Simulation summary

Within DFT (r2SCAN), Ba2CeO4 in Pbam, #55 is found to have an E_form of -3.25 eV atom⁻¹.

BaLaFeH7 in F-43m, #216 was studied in DFT (r2SCAN), where its volume per atom equals 10.8 Å³/atom.

Within G0W0 from r2SCAN, BaBiO2I in Cmcm (start: r²SCAN) is found to have a lowest direct E_g^QP (G0W0 from r2SCAN) of 4.81 eV and an offset of the smallest direct gap above the band gap in G0W0 starting from r2SCAN of 0.14 eV.

Within DFT (r2SCAN), Cu3HgGaS4 in Cm, #8 is found to have a magnetic moment per atom of 0.00 Bohr magnetons per atom.

A H_i center in CsLuCdTe3 in Cmcm, #63 was studied in the study of a defect (r2SCAN+rVV10, against HSE06's band edges), where its defect formation energy (DFE) with E_F at the center of the band gap, under defect-favoring growth conditions equals 1.82 eV and its formation energy of interstitial H⁺ with the Fermi level at the valence band maximum equals 1.10 eV.

Within VASP (PBE), a 10 µm thick 2H-C layer doped at 5 × 10¹⁶ cm⁻³ is found to have a V_BR of 777 V, an electric field at α_n = 10⁴ cm⁻¹ of 7.47 MV/cm and a hole impact ionization threshold energy of 6.47 eV.

Within HSE06+D3, ottemannite Sn2S3 in Pnma, #62 is found to have a volume per atom of 22.3 Å³/atom. Experiment gives it a volume of 23.28 Å³/atom (diffraction).

Cs3ScICl5 in C2/c was studied in derived from our DFT code (HSE06), and from the study of self-trapping (r2SCAN+rVV10, with the carrier's self-interaction removed), where its theoretical band gap minus the self-trapped hole level depth equals 2.29 eV.

BiPdTe in P213 was studied in DFT (r2SCAN), where its incompressibility equals 80 GPa.

Within DFT (LDA), Zr3Co2RuSb3 in I-4m2, #119 is found to have a volume per atom of 18.6 Å³/atom.

The (31-2) surface of Ni2Cu5Zn4 in C2/m was studied in learned potential, on a structure that it relaxed and DFT didn't, where its ΔE_H* (MLFF energy and relaxation, not DFT-relaxed) equals -0.45 eV, its MLIP adsorption energy of CH3 at the MLIP-relaxed geometry, without DFT relaxation equals 0.73 eV and its E_ads(H) − E_ads(CH3) (ML potential energies and geometry, not DFT-relaxed) equals -1.18 eV.

2H-MoS2 was studied in r2SCAN+D4, where its theoretical density equals 4.88 g/cm³ and its formation energy with respect to competing phases equals -256 meV atom⁻¹. In the lab, it shows a density of 5.024 g/cm³.

Within ΔSCF r2SCAN, the charge-neutral OV centre in cubic (3C) SiC subjected to (+0.5, +0.5, −2)% strain is found to have a zero-phonon line of 1.087 eV.

Sb in Cu at 360 °C and −1.5 GPa was studied in DFT-PBEsol (remark: positive pressure is hydrostatic tension), where its solute–vacancy binding energy equals 0.483 eV and its jump attempt frequency equals 3.22 THz.

NaYO2 in R-3m, #166 was studied in G0W0 from r2SCAN, where its lowest direct E_g^QP (G0W0 from r2SCAN) equals 6.89 eV and its offset of the smallest direct gap above the band gap in G0W0 starting from r2SCAN equals 0.03 eV.

Within r2SCAN+rVV10, BaPtAu in P63/mmc is found to have a theoretical density of 11.05 g/cm³, a formation energy with respect to competing phases of 115 meV atom⁻¹, a crystal binding energy relative to isolated atoms of 4.76 eV atom⁻¹ and a DOS at the Fermi level of 0.37 per eV per atom.

Within r2SCAN+rVV10, Ca3Sn4Se7 in R-3m is found to have an E_form of -1.20 eV atom⁻¹.

Within DFT (r2SCAN), CsGaH2 in Pnma, #62 is found to have a volume per atom of 22.3 Å³/atom.

Within DFT (r2SCAN), La3Ni7B2 in R-3m, #166 is found to have an E_form of -0.36 eV atom⁻¹.

Na2Y3Au4 in I4/mmm, #139 was studied in r2SCAN+rVV10, where its E_form equals -0.67 eV atom⁻¹.

Within hybrid DFT (HSE06), HfNBr in Pmmn is found to have a theoretical E_g (direct) of 3.23 eV.

NbBS in R-3m was studied in DFT (r2SCAN), where its magnetic moment per atom equals 0.00 Bohr magnetons per atom.

The (0 1 0) surface of PaSi in Cmcm, #63 was studied in DFT (r2SCAN), where its electron work function equals 2.68 eV.

Within DFT (r2SCAN), SrCeN2 in R-3m, #166 is found to have a volume per atom of 17.1 Å³/atom. In experiments on it, the volume is 17.00 Å³/atom (diffraction).